DFT results

Ru2CoAl3 (Cmmm, #65) / r2SCAN / heat of formation -0.66 eV atom⁻¹
InAl5As6 (P3m1, #156) / PBEsol / heat of formation -0.38 eV atom⁻¹
W2TiMoSi8 (P-1, #2) / PBE / heat of formation -0.40 eV atom⁻¹
TiWAl (Fmm2, #42) / WC (remark: doubtful: it includes the strain energy of another functional's geometry) / heat of formation -0.16 eV atom⁻¹
SnSe2O6 (Pa-3, #205) / PBE / heat of formation -1.06 eV atom⁻¹
Zn6TeSO4 (Cm, #8) / PBE+D2 (remark: doubtful: it includes the strain energy of another functional's geometry) / heat of formation -1.12 eV atom⁻¹
L12 PtAu3 / PBEsol / heat of formation 0.04 eV atom⁻¹
InGaSe2 (Cm, #8) / r²SCAN+rVV10 (remark: doubtful: it relaxed to a cell whose proportions differ from the given one's by over 8%) / heat of formation -0.59 eV atom⁻¹
FePb2TaO6 (Fm-3m, #225) / RPBE (remark: doubtful: it includes the strain energy of another functional's geometry) / heat of formation -1.56 eV atom⁻¹
CaGa2 (P6_3/mmc, #194) / r2SCAN / heat of formation -0.60 eV atom⁻¹; vs experiment: formation enthalpy -116 kJ/mol (give or take 0.05, at 298 K, by liquid-gallium solution calorimetry)
TiSi (Cmmm, #65) / PBE (remark: doubtful: it includes the strain energy of another functional's geometry) / heat of formation -0.52 eV atom⁻¹; vs experiment: TiSi (orthorhombic, Pnma): formation enthalpy -39.2 kcal/mol
CoRhCu2Al8 (P422, #89) / PBEsol / heat of formation -0.37 eV atom⁻¹
NaPtInPb (F-43m, #216) / PBEsol / heat of formation -0.20 eV atom⁻¹
InAlN2 (Cm) / PET-OMat-S (machine-learned potential) / heat of formation -0.65 eV atom⁻¹
PtNiGe2 (Pmc2_1, #26) / PET-OMat-S (machine-learned potential) / heat of formation -0.38 eV atom⁻¹
PdCo5NiAgIn4 (Pmm2) / PBE / heat of formation 0.18 eV atom⁻¹
FeNi2 (P2/m, #10) / PBEsol / heat of formation -0.04 eV atom⁻¹
W2Mo2SeSTe6 (Cm, #8) / optB88-vdW / heat of formation -0.27 eV atom⁻¹
Fe4AlGaO8 (F-43m, #216) / PBEsol / heat of formation -1.64 eV atom⁻¹
CoPtSi4 (R-3m, #166) / r²SCAN+rVV10 / heat of formation -0.44 eV atom⁻¹
MgBe3O4 (Cm) / PBEsol+D3(BJ) (remark: doubtful: it includes the strain energy of another functional's geometry) / heat of formation -2.66 eV atom⁻¹
Cu2STe (P4mm, #99) / PBE+D3(BJ) / heat of formation -0.09 eV atom⁻¹
Sn3SiO8 (C2) / PBE (remark: doubtful: it includes the strain energy of another functional's geometry) / heat of formation -1.74 eV atom⁻¹
ZrSn2Se6, two-dimensional structure / r2SCAN / heat of formation -0.75 eV atom⁻¹
CaHfCu7Hg3 (Pm, #6) / PET-OMat-S (machine-learned potential) / heat of formation 0.01 eV atom⁻¹
CdAl2SO3 (R-3m) / r2SCAN / heat of formation -2.15 eV atom⁻¹
antifluorite K2PtCl6 / PBE (remark: doubtful: it includes the strain energy of another functional's geometry) / heat of formation -1.26 eV atom⁻¹; vs experiment: formation enthalpy -299.5 kcal/mol, or -1.443 eV/atom (298 K)
NiPt3GeSi3 (Pm, #6) / optB88-vdW (remark: doubtful: it includes the strain energy of another functional's geometry) / heat of formation -0.50 eV atom⁻¹
TaNbP2 (Imm2) / PET-OMat-S+D3(BJ) (machine-learned potential) / heat of formation -1.04 eV atom⁻¹
Ru2PSb (Pmn2_1, #31) / PBE / heat of formation -0.26 eV atom⁻¹
BaSrTiSnO6 (F-43m, #216) / PBEsol / heat of formation -2.75 eV atom⁻¹
hexagonal ZnTe (P6_3mc, #186) / PBE (remark: doubtful: it includes the strain energy of another functional's geometry) / heat of formation -0.56 eV atom⁻¹; vs experiment: ZnTe (cubic, F-43m): formation enthalpy -0.622 eV/atom